DFT results

Within Boltzmann equation in r²SCAN+U, RbCrTiV2O8 [Cm] (remark: without scattering by spins) is found to have a ratio of the lattice thermal conductivity in r2SCAN+U at 300 K in the best direction to that in the worst of 3.3, a lattice thermal conductivity in r2SCAN+U at 300 K in the worst direction of 3.99 W/(m K) and a mean lattice thermal conductivity at 300 K by the Boltzmann equation in r2SCAN+U of 7.25 W/(m K).

Within r²SCAN+rVV10, ordered Mg0.125Cd0.875Te2 [P-1, #2] is found to have a volume of 30.6 Å³ per atom.

Within r²SCAN+rVV10, the (0001) surface of antimony trisulfide (Sb2S3) [R-3m, #166] is found to have a surface energy of 0.15 J/m².

Within r2SCAN meta-GGA, Cr3C2N [P-62m] is found to have a bulk modulus of 373 GPa.

L12 Fe3Ga was studied in DFT (PBEsol), where its phonon-limited resistivity at 300 K along the best direction equals 21.61 μΩ cm, its mean spin polarisation of a current that phonons alone scatter equals 40 %, its size of the mean spin polarisation of a current that phonons alone scatter equals 40 % and its largest spin polarisation along any direction of a current that phonons alone scatter equals 40 %.

Within r2SCAN meta-GGA, BaLa2NbN4F [I4/mcm, #140] is found to have a density of 6.46 g/cm³, an energy above competing phases of 8 meV/atom and a cohesive energy of 5.96 eV/atom.

K4MgP14 [P-1, #2] (temperature: 300) was studied in Boltzmann equation in the hybrid HSE06, where its mean width of the phonons, as a share of their frequency, at 300 K by the Boltzmann equation in HSE06 equals 9.75 %.

MgV2O5 [Cmcm] (double counting: following, bands: r2scan, kelvin: 600, wavelength: 633) was studied in r²SCAN+DMFT at 600 K with no U on the anions, where its gap of the paramagnet in DMFT's optics equals 1.4 eV, its reflectance at 633 nm by DMFT equals 14 %, its absorption coefficient at 633 nm by DMFT equals 5.8 per μm, its photon energy at which an insulator's absorption reaches 5 per μm by DMFT equals 1.9 eV and its solar absorptance of a 200 nm film by DMFT equals 34 %.

sodium iodate (NaIO3) [Pnma, #62] was studied in r2SCAN meta-GGA, where its net magnetic moment equals 0.00 μB per atom.

The (211) surface of Mg5In2Ga [I4/mcm] was studied in DFT-LDA, where its work function equals 3.86 eV.

Tl2HgS2 [P-1, #2] was studied in r²SCAN+rVV10, where its energy above competing phases equals 32 meV/atom.

Tl2Ti2O7 [P21] was studied in r2SCAN meta-GGA, where its bulk modulus equals 139 GPa.

Ti9Sn4O26 [P42/mnm, #136] was studied in B3LYP, where its electronic permittivity equals 5.36.

Within r2SCAN meta-GGA, Hg3V2O6 [P21/c, #14] is found to have a volume of 17.0 Å³ per atom.

V4C3 [R-3m, #166] was studied in r2SCAN meta-GGA, where its bulk modulus equals 273 GPa.

Within r2SCAN meta-GGA, CsBa5Ta4Nb2O18 [Pmmm, #47] is found to have a contrast of the reflectance between polarisations at 633 nm of 7 points and a redness a* less yellowness b* of 42.

AgGaSi2P4 [I-4, #82] was studied in r2SCAN meta-GGA, where its shear modulus equals 53 GPa and its Young's modulus equals 134 GPa.

Within strained cells' stresses (r²SCAN+rVV10), ordered PbAs0.25P0.75 [P-1, #2] is found to have a longitudinal modulus, as AMSET was given it of 47 GPa.

Ba3Lu4O9 [R3, #146] was studied in r2SCAN meta-GGA, where its volume equals 16.1 Å³ per atom. As measured, it has a volume of 16.24 Å³/atom (diffraction).

Pt2SbTe2 [P63/mmc] (spin-orbit: if heavy) was studied in the bands' velocities (r²SCAN, with PBEsol's spin-orbit correction), where its plasma energy in r2SCAN, with any correction for spin-orbit coupling equals 3.02 eV.

CoRhIrS4 [Imma, #74] was studied in HSE06 hybrid DFT, where its calculated least direct gap equals 1.05 eV.

Within r2SCAN meta-GGA, magnesium silicon arsenide (MgSiAs2) [C222, #21] is found to have a volume of 23.3 Å³ per atom.

Ga3Mo4Se10S [P321, #150] was studied in r2SCAN meta-GGA, where its electronic permittivity by r2SCAN equals 10.03.

GaGe2SbTe6 [P312, #149] was studied in r²SCAN+rVV10, where its shear modulus equals 14 GPa and its Young's modulus equals 35 GPa.